{"compound": "ordered Zr0.5Ti0.5Si", "space_group": "Pmn21", "system": "uniaxial strain ∥ [100]: -1.5%", "method": "PBE", "a [angstrom]": 3.671, "b [angstrom]": 6.818, "c [angstrom]": 5.196, "mass density [g/cc]": 4.987, "average nearest-neighbor distance ⟨d_NN⟩ [angstrom]": 2.533, "smallest first-neighbour distance of titanium [angstrom]": 2.578}
{"compound": "ordered PtGe0.25Si0.75", "space_group": "P21", "method": "r2SCAN", "a [angstrom]": 5.674, "b [angstrom]": 5.979, "c [angstrom]": 7.303, "mass density [g/cc]": 12.56, "average nearest-neighbor distance ⟨d_NN⟩ [angstrom]": 2.411, "conventional unit cell angle β [deg]": 90.36}
{"compound": "GaAl2As3", "space_group": "I-4m2", "method": "PBEsol", "volume [Å^3/atom]": 23}
{"compound": "NiPtSi2Ti2", "space_group": "P21/m", "method": "PBEsol", "volume [Å^3/atom]": 14}
{"compound": "zincblende CdTe", "system": "+3% [110]/[001] shear strain", "measured": "unstrained CdTe (F-43m): highest zone-centre phonon 141 cm⁻¹ (Raman scattering)", "method": "PBEsol", "remark": "without LO-TO splitting", "ω_max(Γ) [cm-1]": 142}
{"compound": "AlCuTi", "space_group": "P3m1", "method": "r2SCAN", "ΔE_f [eV/atom]": -0.1}
{"compound": "GaAlPSb", "space_group": "R3m", "method": "PBE+D4", "remark": "without LO-TO splitting", "ω_max(Γ) [cm-1]": 382}
{"compound": "IIn2P", "space_group": "R3m", "method": "PBE+D3(BJ)", "volume [Å^3/atom]": 33}
{"compound": "InSb-I", "measured": "highest zone-centre phonon 180 cm⁻¹ (zinc blende, Raman spectroscopy)", "method": "PET-MAD-S 1.6 (machine-learned potential)", "remark": "without LO-TO splitting", "ω_max(Γ) [cm-1]": 175}
{"compound": "As5K3O9", "space_group": "P31m", "method": "PBEsol", "ε(0)": 9}
{"compound": "C6NbSi5", "space_group": "P3m1", "system": "+1.6% (0001) biaxial strain, out-of-plane dimension fixed", "method": "r2SCAN", "density of states within about 0.4 eV of the Fermi energy [states/eV per atom]": 0.178, "strain energy per atom [meV/atom]": 10.01, "mean in-plane stress (negative in compression) [GPa]": 8.633}
{"compound": "MoNb2W2", "space_group": "I4/mmm", "system": "biaxially strained by +4.5% in the (001) plane", "method": "SCAN", "density of states within about 0.2 eV of the Fermi energy [states/eV per atom]": 0.602, "strain energy per atom [meV/atom]": 91.14, "mean in-plane stress (negative in compression) [GPa]": 18.63}